First-principles data

Compound & Space group & Case & Theory & Remark & Result & observed \\
\hline
CaHfGeO$_5$ & C2/c & biaxially strained by +3% in the (001) plane, cell otherwise fixed & GGA-PBEsol & - & static k value 22.3 & - \\
ZnAl2SnBi4 & I-42m & - & PET-OMAD-S (machine-learned potential) & - & B$_0$ 39 GPa & - \\
calcium tellurate & P2/c & - & GGA-PBEsol & - & B$_0$ 102 GPa & - \\
MnAu2Ga & Fm-3m & - & GGA-PBEsol & without LO-TO splitting & highest optical phonon frequency at Γ 172 cm-1 & - \\
monoclinic zirconia & P2$_1$/c & - & GGA-PBEsol & doubtful: two programs disagree under PBEsol & average volume per atom 11.6 Å^3/atom & volume 11.74 Å³/atom (diffraction) \\
Y$_2$Zn$_3$Al & Cm & - & PET-OMAD-S (machine-learned potential) & without LO-TO splitting & highest optical phonon frequency at Γ 298 cm-1 & - \\
Na$_6$Al$_2$AsP$_3$ & Cm & - & GGA-PBEsol & - & polycrystalline transverse sound velocity 2.632 km/s; Debye temperature (elastic) 307.9 K & - \\
NaLiSe & R-3m & - & mTASK & - & calculated minimum direct band gap 6.336 eV & - \\
CsGaS2-mC16 & C2/c & - & evGW@r2SCAN & - & calculated minimum direct band gap 5.669 eV & - \\
aluminum antimonide & F-43m & under biaxial strain of +2.4% in the (110) plane & GGA-PBEsol & without LO-TO splitting & highest optical phonon frequency at Γ 304 cm-1 & unstrained AlSb (F-43m): highest zone-centre phonon 319 cm⁻¹ (infrared reststrahlen reflectivity) \\
LaCd$_2$HgSi & I4mm & - & HSE06 & without LO-TO splitting & highest optical phonon frequency at Γ 305 cm-1 & - \\
Al$_4$NiZn$_3$ & P4/mmm & - & GGA-PBEsol & - & DOS near E$_F$ (about ±0.2 eV) 0.378 states/eV per atom & - \\
Nb$_5$Cr & Cmmm & - & HSE12s & - & average volume per atom 16.9 Å^3/atom & - \\
TaNb2Au6 & R-3m & at 8 GPa & GGA-PBEsol & - & DOS near E$_F$ (about ±0.2 eV) 0.283 states/eV per atom & - \\
RbAgO2 & C2/c & - & HSE06 & - & calculated minimum direct band gap 3.164 eV & - \\
CdZn$_3$S$_3$Te & Cm & -1.5% strain applied along the [100] axis & r²SCAN & - & average volume per atom 22.9 Å^3/atom & - \\